formula  space group  system  measured  theory  average volume per atom [Å³ per atom]
HOSeY  P2₁/m  (001) in-plane biaxial strain of -3%  -  OFR2  15.8
In₇P₅Sb₂  R3m  -  -  GFN1-xTB (tight binding)  28.5
tricalcium diphosphide  P-3m1  -  -  PET-MAD-S 1.6 (machine-learned potential)  26.5
PPdZn  F-43m  -  -  SCAN  15.5
Hf₆InN₂Sc  Amm2  -  -  PET-OMAD-S (machine-learned potential)  17.7
LuCN2F  Cmcm  -  -  LDA  10.5
La₄Sc  R-3m  -  -  HSE  35.6
Ir₂YZn  R3m  -  -  PET-OMat-S (machine-learned potential)  19.2
Al₆PSb₅  Pmm2  -  -  GGA-PBEsol  27.5
Pt₃Ru₂  R-3m  -  -  GGA-PBEsol  14.4
BiIrZr  F-43m  -  -  PET-OMAD-S (machine-learned potential)  21.9
CrMn₃Ta₂  R-3m  -  -  SevenNet-0 (machine-learned potential)  13.5
AgInNi₄  Cmmm  -  -  GGA-PBEsol  12.8
Ag₂KSbSe₄  I-42m  -  -  r²SCAN  28.9
wurtzite CdSe  P63mc  -2.25% uniaxial strain along [11-20]  unstrained CdSe (P63mc): volume 28.05 Å³/atom (diffraction)  MACE-MPA-0 (machine-learned potential)  30.1
Al₂CaNi₃  P6/mmm  pressurized to 2 GPa  -  vdW-DF3-opt1  14.5